RhPdNi2Ge2 [#99], neutral Pd_Ge (next to 4 Ni, 4 Pd and 1 Rh), 24-atom cell, from the pure elements by SevenNet-l3i5 (machine-learned potential) => formation energy E_f 2.14 eV
BaIn2Ga2 (100) surface [#139], 7.1 Å film by r²SCAN => surface energy per unit area 0.68 J/m²
Sc4Ag2CuAl [#166] by HSE12s => electronic density of states near the Fermi level (within about 0.4 eV) 0.579 states/eV per atom
Ba3Ga2Al3 [#194] by HSE06 => electronic density of states near the Fermi level (within about 0.4 eV) 0.345 states/eV per atom
NbAu2Ag (11-20) surface [#160], 5.8 Å film by r²SCAN => surface energy per unit area 1.29 J/m²
Ba4SeTe3 [#65] by r²SCAN => formation energy from the elements -2.17 eV/atom
Zr2Ta3Si4 [P21/c], neutral Si vacancy (next to 1 Si, 5 Ta and 3 Zr), 36-atom cell by r²SCAN => average outward displacement of the defect's nearest neighbors -0.026 Å, maximum host-atom displacement Δr_max 0.134 Å
Ga2AlN2As [#6], neutral Al_Ga (site 3 of 4), 24-atom cell, from the pure elements by r²SCAN => formation energy E_f -1.11 eV
vanadium ditelluride [#187], Sb_Te (site 1 of 4), 12.5% Sb by r2SCAN+D3(BJ) => electronic density of states near the Fermi level (within about 0.4 eV) 0.501 states/eV per atom, spin polarization near E_F 32.56 %, net spin magnetization integrated over the cell 4.832 Bohr magnetons, largest atomic spin magnetic moment 1.706 Bohr magnetons
NiTl2OsO6 [#225], neutral V_O, 40-atom cell by r²SCAN (remark: not the ground state; doubtful: the moment doesn't fit the electron count, so bands are partly filled on this k-mesh) => net spin magnetization integrated over the cell 9.408 Bohr magnetons, largest atomic spin magnetic moment 1.741 Bohr magnetons
B2 PdCu [Pm-3m], Sn substituting for Cu, 1 in 16 by PET-OMat-S (machine-learned potential) => substitution energy E_sub -1.67 eV
MgAu4Zn2Al [R-3m], (10-10) surface, 3.9 Å film by PBEsol+D3(BJ) => work function φ 4.27 eV
WRu3CoSi5 [P4mm], Cu substituting for Ru (next to 1 Co, 4 Ru, 8 Si and 1 W), 1 in 12 by SG4 => electronic density of states near the Fermi level (within about 0.4 eV) 0.471 states/eV per atom
TaNi [#129] by HSE06 => V/N 14.2 Å³/atom
CaY4Rh5 [#123] by PBEsol => V/N 19.3 Å³/atom
Mg2Y3Au2AgIn (110) surface [#38], 5.8 Å film by HSE06 => computed band-gap energy 0.00 eV
Ba2ScTaO6 [#123] by r²SCAN => computed band-gap energy 1.50 eV; vs expt.: Ba2ScTaO6 (Fm-3m): band gap 4.66 eV (powder, diffuse reflectance)
In2AlN3 [#186], neutral V_N (next to 3 Al and 1 In), 48-atom cell by r²SCAN => average outward displacement of the defect's nearest neighbors 0.056 Å, maximum host-atom displacement Δr_max 0.314 Å
dinickel boride [#140], Fe_Ni, 1 in 16 by r²SCAN => a 4.945 Å, lattice parameter c 4.212 Å, doped-site bond distance d_avg, averaged over the 15 nearest neighbours 2.459 Å, change in cell volume per atom 0.673 %
V4MoIr5 (110) surface [#123], 3.9 Å film by PBEsol (remark: doubtful) => electronic density of states near the Fermi level (within about 0.2 eV) 1.210 states/eV per atom
Sc4AgZn2In [R-3m], Hg substituting for Zn, 1 in 8 by HSE06 => electronic density of states near the Fermi level (within about 0.4 eV) 0.539 states/eV per atom
Ca2Pd3AuSi4 [#115], neutral C_i, 30-atom cell by PBEsol => electronic density of states near the Fermi level (within about 0.4 eV) 0.418 states/eV per atom
MnCo3Ga4 [#123], Ni_Co (8-fold site), 1 in 12 by r²SCAN (remark: doubtful) => substitution energy E_sub -0.41 eV
MgNb2Ir3 [P4/mmm], (110) surface, 8.2 Å film by PBEsol => work function φ 4.54 eV
ZrRh2Cu [#225], Co_Cu, 1 in 8 by PBEsol => electronic density of states near the Fermi level (within about 0.4 eV) 0.756 states/eV per atom, spin polarization near E_F -15.08 %, net spin magnetization integrated over the cell 3.538 Bohr magnetons, largest atomic spin magnetic moment 2.065 Bohr magnetons
TiS3 [P21/m], In substituting for S (site 1 of 3), 1 in 24 by r2SCAN+rVV10 => average distance from the dopant site to its nearest neighbor 2.637 Å, change in cell volume per atom 3.805 %
TiV3O8 [#1], Al_V (site 1 of 3), 1 in 9 by r²SCAN => net spin magnetization integrated over the cell 7 Bohr magnetons, largest atomic spin magnetic moment 1.097 Bohr magnetons
Ba2HfSe4 (100) surface [#139], 7.7 Å film by PBEsol => surface energy per unit area 0.47 J/m²
ScInS3, La_Sc in a sheet, 1 in 4 by r²SCAN => a 3.958 Å, b-axis lattice constant 6.575 Å, distance between the outermost atomic planes 7.714 Å, doped-site bond distance d_avg, averaged over the 6 nearest neighbours 2.850 Å, change in the in-plane area per atom 3.962 %
KBiSTe [#160] by PBEsol (remark: doubtful) => harmonic mean of the directional hole effective masses 0.340 mₑ
potassium manganese chloride (100) surface [#127], 3.4 Å film by HSE06 (remark: not the ground state) => ionization potential (IP) 6.17 eV
MgPb4Se5 (100) surface [#12], 6.1 Å film by PET-OMAD-S (machine-learned potential) => surface energy per unit area 0.45 J/m²